Calculations on Cs3Ni2Cl8 (No. 5) with r2SCAN+U+rVV10 yield a volume of 31.1 Å³ per atom.

With r2SCAN+rVV10, we obtain for Cs2Li2NpS4 (No. 12) a volume of 25.8 Å³ per atom.

Calculations on LiAg2VSe4 (No. 121) with r2SCAN+rVV10 yield a volume of 24.5 Å³ per atom.

With r2SCAN+rVV10, we obtain for RbTlHfSe3 (No. 11) a volume of 29.1 Å³ per atom.

With r2SCAN+rVV10, we obtain for TlAg3ZrSe4 (No. 215) a volume of 29.5 Å³ per atom.

With r2SCAN, we obtain for BaPt5Ge3 (No. 63) a volume of 18.9 Å³ per atom.

Calculations on TlTaV2O8 (Pnma) with r2SCAN yield a volume of 15.7 Å³ per atom.

Calculations on Zr2NiSiP (No. 194) with r2SCAN yield a volume of 16.6 Å³ per atom.

With r2SCAN, we obtain for Sc5CoPt2In2 (No. 127) a volume of 20.2 Å³ per atom.

With r2SCAN, we obtain for Zr5Co (No. 8) a volume of 21.1 Å³ per atom.

Calculations on TiP2S6 (No. 146) with r2SCAN+rVV10 yield a volume of 22.1 Å³ per atom. When TiP2S6 (Fdd2) is measured, the volume is 24.13 Å³/atom (diffraction).

With r2SCAN+U, we obtain for RbCa2CeCl8 (P2/m) a volume of 31.6 Å³ per atom.

Calculations on K4CaCe3S8 (R-3m) with r2SCAN+rVV10 yield a volume of 27.1 Å³ per atom.

Calculations on Y6GeAs2Te3 (No. 12) with r2SCAN+rVV10 yield a volume of 26.9 Å³ per atom.

Calculations on Ti5Sb (No. 189) with r2SCAN yield a volume of 17.7 Å³ per atom.

With r2SCAN, we obtain for Mn4SiAsP2 (Pmm2) a volume of 14.8 Å³ per atom.

With r2SCAN+rVV10, we obtain for C7H14CuN4S2 (No. 4) a volume of 9.8 Å³ per atom.

Calculations on La2Mg4NiRh (No. 38) with r2SCAN yield a volume of 22.7 Å³ per atom.

With r2SCAN+rVV10, we obtain for CsBa2YBr8 (No. 10) a volume of 37.6 Å³ per atom.

Calculations on Y5Cu4Ag (No. 123) with r2SCAN yield a volume of 21.4 Å³ per atom.

Calculations on MgAg2Ga (No. 225) with r2SCAN yield a volume of 17.0 Å³ per atom.

Calculations on Cs2BeO2 (No. 12) with r2SCAN yield a volume of 23.0 Å³ per atom.

With r2SCAN, we obtain for LiRhPdIn (No. 216) a volume of 15.0 Å³ per atom.

Calculations on Ca2Ir4InSn3 (P-4m2) with r2SCAN yield a volume of 21.4 Å³ per atom.